{"compound": "ZrCl4", "space_group": "P2/c", "system": "-4.5% [010] uniaxial strain", "method": "LDA", "remark": "doubtful", "directionally averaged hole effective mass (harmonic mean) [m_0]": 1.607}
{"compound": "TiSi3O8", "space_group": "P-4m2", "system": "+2% [001] uniaxial strain", "method": "PBEsol", "remark": "doubtful", "directionally averaged hole effective mass (harmonic mean) [m_0]": 1.542}
{"compound": "Sr2ZrPbO6", "space_group": "Pmm2", "method": "SCAN", "remark": "doubtful", "directionally averaged hole effective mass (harmonic mean) [m_0]": 1.980}
{"compound": "GeSi4", "space_group": "R3m", "system": "biaxial ε∥ = +0.75%, (0001) plane", "method": "PBE", "directionally averaged hole effective mass (harmonic mean) [m_0]": 0.204}
{"compound": "KNaCr2Se4", "space_group": "C2/m", "system": "spins ferromagnetic", "method": "vdW-DF-cx", "remark": "doubtful", "directionally averaged hole effective mass (harmonic mean) [m_0]": 2.473}
{"compound": "spinel MnCr2S4", "method": "r2SCAN+rVV10", "remark": "not the ground state", "directionally averaged hole effective mass (harmonic mean) [m_0]": 1.021, "largest on-site spin moment [Bohr magnetons]": 4.129, "measured": "ordered moment = 4.7 μB (powder, for Mn, 4.2 K, neutron diffraction)"}
{"compound": "Ba2LaSbO6", "space_group": "R-3", "system": "+0.75% shear strain between [1-100] and [11-20]", "method": "r2SCAN", "remark": "doubtful", "directionally averaged hole effective mass (harmonic mean) [m_0]": 6.664}
{"compound": "Sn2Si3C5", "space_group": "R3m", "method": "PBEsol", "directionally averaged hole effective mass (harmonic mean) [m_0]": 0.523}
{"compound": "Li2BiNbO6", "space_group": "Amm2", "method": "LAK", "remark": "doubtful", "directionally averaged hole effective mass (harmonic mean) [m_0]": 3.354}
{"compound": "Zn2SSe", "space_group": "Cm", "system": "+1% biaxial strain in the (100) plane", "method": "r2SCAN", "directionally averaged hole effective mass (harmonic mean) [m_0]": 0.344}
{"compound": "La2YAlO6", "space_group": "C2/m", "system": "same cell size and shape as La2ScAlO6", "method": "mBJ", "directionally averaged hole effective mass (harmonic mean) [m_0]": 1.450}
{"compound": "Na3NbO8", "space_group": "I-42m", "method": "PBEsol", "remark": "doubtful", "directionally averaged hole effective mass (harmonic mean) [m_0]": 5.027}
{"compound": "Mo2SeTe3", "space_group": "P3m1", "system": "-1.5% biaxial strain in the (0001) plane", "method": "PBE", "directionally averaged hole effective mass (harmonic mean) [m_0]": 1.800}
{"compound": "Ge4SSeTe2", "space_group": "Pm", "method": "r2SCAN+rVV10", "directionally averaged hole effective mass (harmonic mean) [m_0]": 0.211}
{"compound": "ZrTi3O8", "space_group": "C222", "system": "biaxial ε∥ = +2.4%, (010) plane", "method": "PBE", "remark": "doubtful", "directionally averaged hole effective mass (harmonic mean) [m_0]": 2.224}
{"compound": "HgGe2Br6", "space_group": "P-3m1", "method": "vdW-DF", "remark": "doubtful", "directionally averaged hole effective mass (harmonic mean) [m_0]": 1.809}
{"compound": "W3MoSe6Te2", "space_group": "P3m1", "system": "biaxial ε∥ = +0.75%, (0001) plane", "method": "rev-vdW-DF2", "directionally averaged hole effective mass (harmonic mean) [m_0]": 0.883}
{"compound": "AlInGa4As6", "space_group": "Cm", "system": "biaxial ε∥ = +1.2%, (001) plane", "method": "PBEsol", "directionally averaged hole effective mass (harmonic mean) [m_0]": 0.070, "E_strain [meV/atom]": 3.120, "average of the two in-plane principal stresses (tension taken as positive) [GPa]": 1.730}
{"compound": "trigonal Se", "system": "-2.25% [11-20] uniaxial strain", "method": "r2SCAN+rVV10", "remark": "doubtful: it relaxed to a cell whose proportions differ from the given one's by over 8%", "directionally averaged hole effective mass (harmonic mean) [m_0]": 0.363, "E_strain [meV/atom]": 0.627, "uniaxial stress (+ tensile, − compressive) [GPa]": -0.300, "measured": "unstrained Se (trigonal, P3121): hole mass = 1.4 m_e (density-of-states)"}
{"compound": "HfGeSi2O8", "space_group": "P3m1", "method": "r2SCAN", "directionally averaged hole effective mass (harmonic mean) [m_0]": 1.757}
{"compound": "Ge4S3Se5", "space_group": "C2", "system": "biaxial ε∥ = -1%, (001) plane", "method": "LDA", "remark": "doubtful", "directionally averaged hole effective mass (harmonic mean) [m_0]": 0.397}
{"compound": "Ga4As3P", "space_group": "Cm", "system": "biaxially strained by -3% in the (001) plane, cell otherwise fixed", "method": "r2SCAN+D3(BJ)", "directionally averaged hole effective mass (harmonic mean) [m_0]": 0.226, "E_strain [meV/atom]": 25.29, "average of the two in-plane principal stresses (tension taken as positive) [GPa]": -6.590}
{"compound": "KRbInAgCl6", "space_group": "F-43m", "method": "mBJ", "remark": "doubtful", "directionally averaged hole effective mass (harmonic mean) [m_0]": 0.974}
{"compound": "Hf2TiSiO8", "space_group": "I-4m2", "method": "revPBE", "directionally averaged hole effective mass (harmonic mean) [m_0]": 3.830}